First-principles data

hybrid DFT (HSE06) predicts that Ba4RhAsBrCl [No. 10] (+1% strain applied along the [010] axis) has a calculated min. direct gap of 1.477 eV.

SCAN0 predicts that CuGa3As2Se2 [No. 115] (under 4.5 GPa) has a calculated min. direct gap of 2.167 eV.

MN12-SX predicts that Cs2PtF4Cl2 [No. 139] (-1% strain applied along the [001] axis) has a calculated min. direct gap of 3.805 eV.

DFT (r2SCAN) predicts that zincblende MgTe (biaxial ε_∥ = +1.6%, (001) plane) has a calculated min. direct gap of 2.980 eV. Measurements on unstrained MgTe (F-43m) find a band gap of 3.6 eV.

HSE12 predicts that Mg2Zn2SnPbO8 [C2/m] (on the lattice of Mg2Zn2SnGeO8) has a calculated min. direct gap of 3.818 eV.

DFT (LDA) predicts that Al5P4Sb [I-4] (-4.5% biaxial strain in the (001) plane) has a calculated min. direct gap of 1.133 eV.

DD-RSH-CAM gives ScGaCO [No. 166] a calculated min. direct gap of 2.434 eV.

LDA (VWN) gives W3MoS8 [No. 187] a calculated min. direct gap of 1.455 eV. In the lab, Mo0.25W0.75S2 (alloy, P63/mmc) shows a band gap of 2.27 eV (1 layer, 300 K, scanning tunnelling spectroscopy).